First-principles data

rev-vdW-DF2 gives chromium diselenide [No. 194] ((0001) biaxial strain, ε = -1%) an a of 3.163 angstrom, a cell parameter along the c axis of 12.82 angstrom, a crystal density of 6.277 g/cc, a mean distance to the closest neighbouring atom of 2.416 angstrom, a shortest Cr nearest-neighbour distance of 2.416 angstrom and a longest Cr–X distance (X = first-shell neighbor) of 2.416 angstrom.

DFT (r2SCAN) gives InCuO [No. 95] an a of 4.794 angstrom, a cell parameter along the c axis of 9.457 angstrom, a crystal density of 5.941 g/cc, a mean distance to the closest neighbouring atom of 1.999 angstrom, a shortest Cu nearest-neighbour distance of 1.819 angstrom and a longest Cu–X distance (X = first-shell neighbor) of 1.819 angstrom.

rev-vdW-DF2 gives ZnGeO₂ [No. 36] (under 1.5 GPa) an a of 4.279 angstrom, a length of lattice vector b of 4.718 angstrom, a cell parameter along the c axis of 9.287 angstrom, a crystal density of 6.023 g/cc, a mean distance to the closest neighbouring atom of 1.909 angstrom and a shortest Ge nearest-neighbour distance of 1.857 angstrom.

DFT-PBE predicts that BaPbPI [Pmm2] has an a of 4.400 angstrom, a length of lattice vector b of 5.235 angstrom, a cell parameter along the c axis of 8.448 angstrom, a crystal density of 4.287 g/cc and a mean distance to the closest neighbouring atom of 2.992 angstrom.

DFT-PBE predicts that KPd₂O₃ [No. 166] ((0001) biaxial strain, ε = -1%) has an a of 6.167 angstrom, a cell parameter along the c axis of 18.68 angstrom, a crystal density of 4.858 g/cc, a mean distance to the closest neighbouring atom of 2.159 angstrom, a shortest K nearest-neighbour distance of 2.690 angstrom and a longest K–X distance (X = first-shell neighbor) of 2.800 angstrom. Measurements on unstrained KPd2O3 (R-3m) find a = 6.073, c = 18.777 Å (powder X-ray diffraction).

PBE+U gives Fe₂Ge₂O₇ [No. 12] an a of 6.291 angstrom, a length of lattice vector b of 8.668 angstrom, a cell parameter along the c axis of 4.956 angstrom and a conventional unit cell angle β of 102.0 °.

DFT-PBE predicts that SnSi3Ge4 [Amm2] (at 2 GPa) has an a of 4.027 angstrom, a length of lattice vector b of 8.076 angstrom, a cell parameter along the c axis of 11.41 angstrom, a crystal density of 4.417 g/cc, a mean distance to the closest neighbouring atom of 2.434 angstrom and a shortest Ge nearest-neighbour distance of 2.387 angstrom.

DFT-PBE gives anatase titanium(IV) oxide [No. 141] (uniaxial [001] strain of -0.75%) an a of 3.811 angstrom, a cell parameter along the c axis of 9.639 angstrom, a crystal density of 3.789 g/cc, a mean distance to the closest neighbouring atom of 1.949 angstrom, a shortest Ti nearest-neighbour distance of 1.949 angstrom and a longest Ti–X distance (X = first-shell neighbor) of 1.999 angstrom. Experiment gives unstrained TiO2 (anatase, I41/amd) a = 3.784, c = 9.514 Å and a density of 3.9 g/cm³ (theoretical density).

DFT-PBEsol gives MnFeTi4O8 [F-43m] an a of 8.433 angstrom, a crystal density of 4.765 g/cc, a mean distance to the closest neighbouring atom of 1.980 angstrom, a shortest Ti nearest-neighbour distance of 2.028 angstrom and a longest Ti–X distance (X = first-shell neighbor) of 2.040 angstrom.

PBE+D3(BJ) predicts that AsSbSTe2 [R3m] (at 4 GPa) has an a of 3.943 angstrom, a cell parameter along the c axis of 27.39 angstrom, a crystal density of 6.538 g/cc, a mean distance to the closest neighbouring atom of 2.785 angstrom, a shortest Sb nearest-neighbour distance of 2.796 angstrom and a longest Sb–X distance (X = first-shell neighbor) of 2.925 angstrom.

DFT-PBEsol predicts that Hf₄ZnSn [No. 12] ((001) biaxial strain, ε = +1.5%) has an a of 10.79 angstrom, a length of lattice vector b of 3.701 angstrom, a cell parameter along the c axis of 6.481 angstrom, a crystal density of 12.10 g/cc, a mean distance to the closest neighbouring atom of 2.934 angstrom and a shortest Sn nearest-neighbour distance of 2.993 angstrom.

PBE+D3(BJ) predicts that TaSnSe4 [P-3m1] (+3% biaxial strain in the (0001) plane) has an a of 3.757 angstrom, a cell parameter along the c axis of 11.91 angstrom, a crystal density of 7.018 g/cc, a mean distance to the closest neighbouring atom of 2.681 angstrom, a shortest Se nearest-neighbour distance of 2.655 angstrom and a longest Se–X distance (X = first-shell neighbor) of 2.708 angstrom.

r2SCAN+D3(BJ) predicts that MgCdSnO₃ [No. 99] has an a of 4.003 angstrom, a cell parameter along the c axis of 11.77 angstrom, a crystal density of 5.347 g/cc and a mean distance to the closest neighbouring atom of 2.122 angstrom.

PBE+U gives NaCa₃V₄O₁₂ [No. 148] an a of 10.78 angstrom and a cell parameter along the c axis of 6.670 angstrom.

DFT (LDA) predicts that Ba₂SrTi₃O₉ [No. 99] has an a of 3.912 angstrom, a cell parameter along the c axis of 11.78 angstrom, a crystal density of 5.990 g/cc, a mean distance to the closest neighbouring atom of 2.088 angstrom, a shortest O nearest-neighbour distance of 1.858 angstrom and a longest O–X distance (X = first-shell neighbor) of 2.064 angstrom.

DFT-PBEsol gives CaTiCl₅ [No. 15] (uniaxial [001] strain of +1.5%) an a of 10.95 angstrom, a length of lattice vector b of 7.728 angstrom, a cell parameter along the c axis of 9.391 angstrom, a crystal density of 2.435 g/cc, a mean distance to the closest neighbouring atom of 2.428 angstrom and a shortest Ti nearest-neighbour distance of 2.338 angstrom.

DFT-PBE predicts that HfZrNbN3 [P3m1] has an a of 3.203 angstrom, a cell parameter along the c axis of 7.801 angstrom, a crystal density of 9.697 g/cc and a mean distance to the closest neighbouring atom of 2.241 angstrom.

DFT-PBE gives Co₃NiSi₄ [No. 146] an a of 6.278 angstrom, a cell parameter along the c axis of 7.728 angstrom, a crystal density of 6.569 g/cc and a mean distance to the closest neighbouring atom of 2.325 angstrom.

PBE+D3(BJ) predicts that ZrMo₃S₈ [No. 25] ((010) biaxial strain, ε = -1.2%) has an a of 3.189 angstrom, a length of lattice vector b of 12.00 angstrom, a cell parameter along the c axis of 5.566 angstrom, a crystal density of 4.956 g/cc, a mean distance to the closest neighbouring atom of 2.416 angstrom and a shortest Zr nearest-neighbour distance of 2.483 angstrom.

DFT-PBE predicts that Co₄HfZrSi₄ [No. 12] (uniaxial [001] strain of -0.75%) has an a of 10.37 angstrom, a length of lattice vector b of 3.749 angstrom, a cell parameter along the c axis of 7.425 angstrom, a crystal density of 7.612 g/cc, a mean distance to the closest neighbouring atom of 2.369 angstrom and a shortest Si nearest-neighbour distance of 2.238 angstrom.

DFT-PBEsol gives ZrRu3C [Pm-3m] (at 4 GPa) an a of 4.028 angstrom, a crystal density of 10.32 g/cc, a mean distance to the closest neighbouring atom of 2.181 angstrom, a shortest Ru nearest-neighbour distance of 2.014 angstrom, a longest Ru–X distance (X = first-shell neighbor) of 2.014 angstrom and a change in cell volume of -1.353 %.

DFT-PBEsol predicts that InGaPSb [R3m] (+1.5% uniaxial strain along [11-20]) has an a of 4.206 angstrom, a cell parameter along the c axis of 21.08 angstrom, a crystal density of 5.147 g/cc, a mean distance to the closest neighbouring atom of 2.547 angstrom, a shortest Ga nearest-neighbour distance of 2.503 angstrom and a longest Ga–X distance (X = first-shell neighbor) of 2.648 angstrom.

DFT-PBE gives HfRu2IrO8 [C2/m] (+2.4% uniaxial strain along [100]) an a of 9.497 angstrom, a length of lattice vector b of 6.258 angstrom, a cell parameter along the c axis of 4.587 angstrom, a crystal density of 8.539 g/cc, a mean distance to the closest neighbouring atom of 1.992 angstrom and a shortest Ir nearest-neighbour distance of 2.016 angstrom.

DFT-PBE gives TaNbO5 [P21/m] (+0.8% biaxial strain in the (001) plane) an a of 3.982 angstrom, a length of lattice vector b of 3.886 angstrom, a cell parameter along the c axis of 12.98 angstrom, a crystal density of 5.850 g/cc, a mean distance to the closest neighbouring atom of 1.886 angstrom and a shortest Nb nearest-neighbour distance of 1.787 angstrom.

DFT-PBEsol gives InMnF₄ [No. 215] an a of 4.766 angstrom, a crystal density of 3.771 g/cc and a mean distance to the closest neighbouring atom of 1.989 angstrom.

DFT-PBEsol predicts that bcc Fe [Im-3m] has an a of 2.786 angstrom, a crystal density of 8.581 g/cc, a mean distance to the closest neighbouring atom of 2.412 angstrom, a shortest Fe nearest-neighbour distance of 2.412 angstrom and a longest Fe–X distance (X = first-shell neighbor) of 2.412 angstrom. Experimentally, it has a = 2.866 Å (α) and a density of 7.87 g/cm³ (α, bcc, 298 K).

PBE+D3(BJ) gives W₃MoSe₈ [No. 25] an a of 3.280 angstrom, a length of lattice vector b of 12.77 angstrom, a cell parameter along the c axis of 5.682 angstrom, a crystal density of 8.922 g/cc, a mean distance to the closest neighbouring atom of 2.533 angstrom and a shortest W nearest-neighbour distance of 2.530 angstrom.

DFT-PBEsol gives D03 TaW₃ an a of 6.355 angstrom, a crystal density of 18.96 g/cc and a mean distance to the closest neighbouring atom of 2.752 angstrom.

DFT (r2SCAN) predicts that dicopper tin trisulfide [No. 8] (uniaxial [100] strain of -2%) has an a of 6.530 angstrom, a length of lattice vector b of 11.68 angstrom, a cell parameter along the c axis of 6.627 angstrom, a crystal density of 4.741 g/cc, a mean distance to the closest neighbouring atom of 2.300 angstrom and a shortest S nearest-neighbour distance of 2.240 angstrom. Measurements on unstrained Cu2SnS3 (cubic, F-43m) find a density of 4.69 g/cm³ (X-ray density from lattice parameters).

rev-vdW-DF2 gives WMoO₆ [No. 11] ((001) biaxial strain, ε = +2%) an a of 3.917 angstrom, a length of lattice vector b of 3.813 angstrom, a cell parameter along the c axis of 13.80 angstrom, a crystal density of 6.058 g/cc, a mean distance to the closest neighbouring atom of 1.792 angstrom and a shortest O nearest-neighbour distance of 1.685 angstrom.

DFT-PBE predicts that hafnium(III) nitride [No. 194] ((0001) biaxial strain, ε = -2%) has an a of 3.087 angstrom, a cell parameter along the c axis of 5.493 angstrom, a crystal density of 14.10 g/cc, a mean distance to the closest neighbouring atom of 2.250 angstrom, a shortest Hf nearest-neighbour distance of 2.250 angstrom and a longest Hf–X distance (X = first-shell neighbor) of 2.250 angstrom. In experiments on unstrained HfN (cubic, Fm-3m), the density is 13.94 g/cm³ (theoretical (X-ray) density).

rev-vdW-DF2 gives PbZnSe2 [P-6m2] (at 2 GPa) an a of 3.991 angstrom, a cell parameter along the c axis of 16.65 angstrom, a crystal density of 6.226 g/cc, a mean distance to the closest neighbouring atom of 2.548 angstrom, a shortest Pb nearest-neighbour distance of 2.806 angstrom and a longest Pb–X distance (X = first-shell neighbor) of 2.806 angstrom.